Computed values

* V2NbN3 [#189]: DFT (PBE) (remark: doubtful: it includes the strain energy of another functional's geometry) ΔEf -1.02 eV/atom
* Pb5Sn2S4Se3 [#44]: DFT (PBEsol) ΔEf -0.52 eV/atom
* ScInSi2O7 [#5]: DFT (PBE) ΔEf -2.68 eV/atom
* PtPd2 [#139]: MACE-MPA-0 (machine-learned potential) ΔEf -0.02 eV/atom
* indium monoselenide [#58]: DFT (PBE) (remark: doubtful: it includes the strain energy of another functional's geometry) ΔEf -0.49 eV/atom [measured: InSe (phase not stated): formation enthalpy -28 kcal/mol, or -0.607 eV/atom (298 K)]
* ordered In0.4Ga0.2Al0.4P [#160]: DFT (PBE) ΔEf -0.41 eV/atom
* Ga2AlPAs2 [#8]: SevenNet-l3i5 (machine-learned potential) ΔEf -0.43 eV/atom
* HfZrSnSe6 [#8], 2D form, 1L nanosheet: PBE+D3(BJ) ΔEf -0.89 eV/atom
* ordered Ga0.75Al0.25N [#6]: PET-OMAD-S (machine-learned potential) ΔEf -0.83 eV/atom
* α-stannous oxide [#129], 2D form, 1L nanosheet: DFT-LDA ΔEf -1.38 eV/atom
* wurtzite gallium(III) phosphide [#186]: DFT (PBE) ΔEf -0.41 eV/atom [measured: GaP (F-43m): formation enthalpy -103.2 kJ/mol (298 K, tin solution calorimetry)]
* SnBiSbTe4 [#160]: PET-MAD-S 1.6 (machine-learned potential) (remark: doubtful: it includes the strain energy of another functional's geometry) ΔEf -0.23 eV/atom